Simulation summary

formula	space group	case	theory	remark	result	expt.
Ba2ZrPbO6	#87	-	DD-PBE0	-	calculated lowest direct band-gap energy E_dir 4.106 eV	-
Sc5AlN6	#47	-	PBEsol	-	ΔH_f -1.9 eV/atom	-
Mn3Ni2	#123	-	r2SCAN	doubtful	C44 120.2 GPa; ν_VRH 0.242; longitudinal sound speed in the polycrystalline material 5.558 km s⁻¹; S-wave velocity of the polycrystalline material 3.243 km s⁻¹; Θ_D (elastic) 456.3 K	-
Li2B	R-3m	-	PBEsol	-	resistivity ρ at 300 K 13 uOhm cm	-
NaLi2Nb3O6	#8	-	PET-OMAD-S (machine-learned potential)	-	cell volume per atom 10 Å3/atom	-
Cs3RbTeHI	#107	-	PBEsol	-	S-wave velocity of the polycrystalline material 1.135 km s⁻¹; Θ_D (elastic) 107.0 K	-
CaZn2P2	P-3m1	+1.5% uniaxial strain along [11-20]	r2SCAN	without LO-TO splitting	maximum zone-center phonon frequency (no LO-TO splitting) 302 cm⁻¹	-
V2Rh3	#71	external pressure of 4 GPa	vdW-DF-cx	-	calculated E_g 0.0 eV	-
Sr2Cr3As2O2	#119	external pressure of 8 GPa	PBEsol	-	cell volume per atom 15 Å3/atom	-
C2N2	#61	-	HSE06+D3	without LO-TO splitting	maximum zone-center phonon frequency (no LO-TO splitting) 2493 cm⁻¹	highest zone-centre phonon = 2340 cm⁻¹ (20 K, Raman spectroscopy)
SrMoF6	#12	-	r2SCAN	doubtful: it relaxed to a cell whose proportions differ from the given one's by over 8%	net spin moment 0.2 μB per atom	-
CdPb3S3Se	#47	-	PBEsol	-	Voigt–Reuss–Hill shear modulus 29.47 GPa; VRH Young's modulus 76.24 GPa; ν_VRH 0.293; longitudinal sound speed in the polycrystalline material 3.645 km s⁻¹; S-wave velocity of the polycrystalline material 1.970 km s⁻¹; Θ_D (elastic) 224.3 K	-
RbMg4P2As	#123	uniaxial strain ε = +1.2% along [100]	r2SCAN	-	softest optical mode frequency at q = 0 (negative if unstable) 31.46 cm⁻¹	-
GaAl2N3	#156	-	mBEEF	doubtful: the cell isn't fully relaxed	calculated lowest direct band-gap energy E_dir 3.606 eV	GaAl2N3 (alloy, P63mc): band gap = 4.87 eV (film, optical transmittance and reflectance)
SiC	#136	biaxially strained by +1.6% in the (001) plane	MACE-MPA-0 (machine-learned potential)	-	strain energy 7.876 meV atom⁻¹; average in-plane stress (σ_xx + σ_yy)/2 (tensile > 0) 7.052 GPa	-
CrFe2Pd2	#69	-	PBEsol	doubtful	average distance from Fe to its 8 nearest neighbors 2.545 angstrom	-
Co5Al2	#166	-	r2SCAN	doubtful	cell volume per atom 12 Å3/atom	-
Rb2InGaS4	P2/m	-	SevenNet-l3i5 (machine-learned potential)	without LO-TO splitting	maximum zone-center phonon frequency (no LO-TO splitting) 288 cm⁻¹	-
BaCdAu2Zn	F222	-	vdW-DF	-	DOS within ~0.4 eV of E_F 0.441 states/eV per atom	-
CdAl2O4	#111	-	r2SCAN	doubtful: two programs disagree under PBEsol; without LO-TO splitting	maximum zone-center phonon frequency (no LO-TO splitting) 734 cm⁻¹	-
KTlSn2Br6	#146	-	SOGGA	-	calculated lowest direct band-gap energy E_dir 1.241 eV	-
In3AlNP3	#8	+3.6% [001]/[010] shear strain	LDA	-	strain energy 3.413 meV atom⁻¹; shearing stress 1.483 GPa	-
LaScAg2F8	#139	-	BLYP	doubtful: the cell and its end members may not have kept one structure	enthalpy of mixing ΔH_mix from the P4/mmm end members LaAgF4 and ScAgF4 12.49 meV atom⁻¹	-
cubic ZrO2	Fm-3m	-	PET-OMat-S (machine-learned potential)	-	softest optical mode frequency at q = 0 (negative if unstable) 224.5 cm⁻¹	-
Zn3S2Se	#160	biaxially strained by +3% in the (0001) plane	DSH	-	calculated lowest direct band-gap energy E_dir 3.202 eV	-
CSi7	R3	-	HSE06	doubtful: the cells may differ in a second way, such as a distortion that only some of them made, so their differences needn't come from the stated change	DOS within ~0.2 eV of E_F 0.096 states/eV per atom	-
BaGa2As2	R-3m	-	PBEsol	-	bulk modulus B 53 GPa	-
LuNbO4	#12	-	r2SCAN+D3(BJ)	-	mean high-frequency relative permittivity 4.055; isotropically averaged refractive index n(λ → ∞) 2.014	-
ScCuIn	#216	-	optB88-vdW	without LO-TO splitting	maximum zone-center phonon frequency (no LO-TO splitting) 204 cm⁻¹	-
In3Al3NP5	#156	-	r2SCAN	-	softest optical mode frequency at q = 0 (negative if unstable) 39.73 cm⁻¹	-
Hf2Ti3NbN6	P-3m1	-	PBEsol	-	bulk modulus B 290 GPa	-
Sn3Pb2SeTe4	#12	-	PET-OMat-S (machine-learned potential)	-	bulk modulus B 39 GPa	-